According to DFT (PBEsol), a (0001)-oriented CdIn3 surface (P63/mmc, No. 194) (10.8 Å film) has a calculated bandgap of 0.00 eV.

At the DFT (LDA) level, a neutral Te interstitial in ZnTe (F-43m) (32-atom cell, Te-rich) (remark: doubtful: it includes the strain energy of another functional's geometry) shows an E_f of 2.04 eV.

According to r²SCAN+rVV10, a (100)-oriented AlNO4 surface (I-4, No. 82) (9.2 Å film) has an electron affinity χ of 4.59 eV.

According to HSE06@PBE, a (001)-oriented scheelite GeHfO4 surface (10.5 Å film) has a calculated direct band gap of 5.767 eV.

At the BLYP level, a (010)-oriented CNb2S surface (Imm2, No. 44) (9.5 Å film) shows a calculated bandgap of 0.00 eV. In the lab, bulk CNb2S (P63/mmc) shows a band gap of 0 eV (a metal, no gap).

According to PBE+D3(BJ), a 2D sheet of GeI2LaY (R3m, No. 160) (3 layers) has a cleaving energy of 0.26 J/m^2.

According to DFT (PBEsol), a (001)-oriented rock-salt NSc surface (Fm-3m, No. 225) (15.7 Å film) has a mean NN distance of 2.198 angstrom, a film thickness (nucleus to nucleus) of 13.30 angstrom and a shortest interatomic distance of 2.162 angstrom.

According to DFT (LDA), 3R-MoS2 has a mean atomic volume of 16.9 Å^3/atom. In the lab, it shows a volume of 17.73 Å³/atom (diffraction).

According to DFT (PBEsol), the neutral N vacancy (next to 1 Al) in AlN5Sc2Y2 (Cm, No. 8) (30-atom cell) has a calculated widest band gap in the vicinity of the Fermi level of 0.393 eV and a calculated gap between the highest occupied and lowest unoccupied levels of 0.000 eV.

According to DFT (PBEsol), a (11-20)-oriented L11 CoPt surface (5.4 Å film) has a vacuum work function of 4.99 eV.

At the DFT (PBEsol) level, a (001)-oriented AuCuSn2 surface (Pnnm, No. 58) (8.6 Å film) shows a surface energy of 0.88 J/m^2.

At the DFT (PBE) level, Mo substituting for In in ordered ScIn0.5Al0.5O3 (R3, No. 146) (1 in 4) shows a cell parameter a of 5.271 angstrom, a cell parameter along the c axis of 14.12 angstrom, an average nearest-neighbor distance at the 6-coordinate dopant site of 2.139 angstrom and a per-atom volume change ΔV/V_0 of -0.854 %.

According to DFT (LDA), CoMo2Ni (Pmmm, No. 47) has a DOS within ~0.2 eV of E_F of 0.770 states/eV per atom and a Fermi velocity averaged over the Fermi surface of 3.737 10⁵ m/s.

At the PBE+D3(BJ) level, LaPb2Sn (P4/mmm, No. 123) (remark: doubtful) shows a DOS within ~0.4 eV of E_F of 0.567 states/eV per atom.

According to DFT (PBEsol), a (010)-oriented ordered NiSi0.5Ge0.5 surface (Pmc21, No. 26) (11.3 Å film) has a mean NN distance of 2.279 angstrom, a film thickness (nucleus to nucleus) of 9.910 angstrom and a shortest interatomic distance of 2.209 angstrom.

At the DFT (PBE) level, the (001) surface of Sn4Ge3 (C2/m) (12.3 Å film) shows a mean NN distance of 2.874 angstrom, a film thickness (nucleus to nucleus) of 9.998 angstrom and a shortest interatomic distance of 2.783 angstrom.